{"compound": "Cd2Zn5S5Te2", "space_group": "#160", "system": "N substitutional on S (N_S) (site 1 of 5), 1 of 15 replaced", "method": "HSE06", "remark": "doubtful", "calculated widest gap in the density of states around E_F [eV]": 1.146, "net magnetic moment of the simulation cell (spin only) [μ_B]": 0.000, "largest single-site spin moment (m_max) [μ_B]": 0.000}
{"compound": "thortveitite-type In2Ge2O7", "space_group": "C2/m", "system": "Rh substituting for Ge, 1 in 8", "method": "HSE06", "calculated widest gap in the density of states around E_F [eV]": 2.405, "calculated ε(lowest unoccupied) − ε(highest occupied) [eV]": 2.405, "net magnetic moment of the simulation cell (spin only) [μ_B]": 1, "largest single-site spin moment (m_max) [μ_B]": 0.545, "measured": "undoped In2Ge2O7 (C2/m): band gap 4.43 eV"}
{"compound": "SrSc2O4", "space_group": "#63", "system": "neutral O-site vacancy (V_O) (next to 4 Sc), 42 atoms per supercell", "method": "LDA", "calculated widest gap in the density of states around E_F [eV]": 2.137, "calculated ε(lowest unoccupied) − ε(highest occupied) [eV]": 0.194}
{"compound": "SrYF5", "space_group": "#15", "system": "Ti substitutional on Y (Ti_Y), 1 of 4 replaced", "method": "PBEsol", "calculated widest gap in the density of states around E_F [eV]": 4.601, "calculated ε(lowest unoccupied) − ε(highest occupied) [eV]": 0.716}
{"compound": "BaMg2Sb2", "space_group": "#139", "method": "LDA", "calculated widest gap in the density of states around E_F [eV]": 0.358, "calculated ε(lowest unoccupied) − ε(highest occupied) [eV]": 0.358}
{"compound": "FeF3", "space_group": "#141", "system": "Pb substitutional on Fe (Pb_Fe), 1 of 8 replaced", "method": "mBEEF", "calculated widest gap in the density of states around E_F [eV]": 0.820, "calculated ε(lowest unoccupied) − ε(highest occupied) [eV]": 0.349}
{"compound": "CaMo2O4", "space_group": "#74", "method": "HSE06", "calculated widest gap in the density of states around E_F [eV]": 2.336, "calculated ε(lowest unoccupied) − ε(highest occupied) [eV]": 2.336, "largest single-site spin moment (m_max) [μ_B]": 1.794}
{"compound": "ordered Cd0.5Zn0.5Te", "space_group": "#160", "system": "In substitutional on Zn (In_Zn), 1 of 7 replaced", "method": "HSE06", "remark": "doubtful: the moment doesn't fit the electron count, so bands are partly filled on this k-mesh", "calculated widest gap in the density of states around E_F [eV]": 1.031, "calculated ε(lowest unoccupied) − ε(highest occupied) [eV]": 0.000, "net magnetic moment of the simulation cell (spin only) [μ_B]": 0.750, "largest single-site spin moment (m_max) [μ_B]": 0.193}
{"compound": "TiSn4S9Se", "space_group": "P1", "system": "neutral S vacancy (site 6 of 9), 30-atom cell", "method": "CAM-B3LYP", "calculated widest gap in the density of states around E_F [eV]": 3.252, "calculated ε(lowest unoccupied) − ε(highest occupied) [eV]": 3.252}
{"compound": "RuAsTe", "space_group": "P-1", "system": "Si substituting for As, 1 in 12", "method": "LDA", "calculated widest gap in the density of states around E_F [eV]": 0.763, "calculated ε(lowest unoccupied) − ε(highest occupied) [eV]": 0.000}
{"compound": "LiSbS2", "space_group": "R-3", "system": "Zn substituting for Li, 16.7% Zn", "method": "r2SCAN+D4", "calculated widest gap in the density of states around E_F [eV]": 1.083, "calculated ε(lowest unoccupied) − ε(highest occupied) [eV]": 0.000}
{"compound": "MnBiVO5", "space_group": "P1", "system": "Cu substituting for Mn, 1 in 4", "method": "DD-r2SCANH", "calculated widest gap in the density of states around E_F [eV]": 2.973, "calculated ε(lowest unoccupied) − ε(highest occupied) [eV]": 2.973, "net magnetic moment of the simulation cell (spin only) [μ_B]": 4, "largest single-site spin moment (m_max) [μ_B]": 4.373, "measured": "undoped MnBiVO5 (P-1): band gap 1.8 eV (powder, diffuse reflectance)"}
{"compound": "InCrO3", "space_group": "#148", "system": "neutral H interstitial (H_i), 40 atoms per supercell", "method": "DD-r2SCANH", "calculated widest gap in the density of states around E_F [eV]": 1.165, "calculated ε(lowest unoccupied) − ε(highest occupied) [eV]": 1.120, "net magnetic moment of the simulation cell (spin only) [μ_B]": 25, "largest single-site spin moment (m_max) [μ_B]": 3.664}
{"compound": "Gd3CoAlS7", "space_group": "P63", "system": "neutral Co-on-Gd antisite, 24-atom cell", "method": "HSE06", "calculated widest gap in the density of states around E_F [eV]": 1.594, "calculated ε(lowest unoccupied) − ε(highest occupied) [eV]": 1.594, "net magnetic moment of the simulation cell (spin only) [μ_B]": 37, "largest single-site spin moment (m_max) [μ_B]": 7.030}
{"compound": "ordered In0.5Ga0.5P0.5Sb0.5", "space_group": "#156", "system": "As substitutional on Sb (As_Sb), 1 of 9 replaced", "method": "HSEsol+SOC", "calculated widest gap in the density of states around E_F [eV]": 0.540, "calculated ε(lowest unoccupied) − ε(highest occupied) [eV]": 0.540}
{"compound": "wurtzite AlN", "system": "Pt substitutional on Al (Pt_Al), 1 of 36 replaced", "method": "SOGGA", "calculated widest gap in the density of states around E_F [eV]": 1.887, "calculated ε(lowest unoccupied) − ε(highest occupied) [eV]": 0.369, "measured": "undoped AlN (wurtzite, P63mc): band gap 6.3 eV (298 K)"}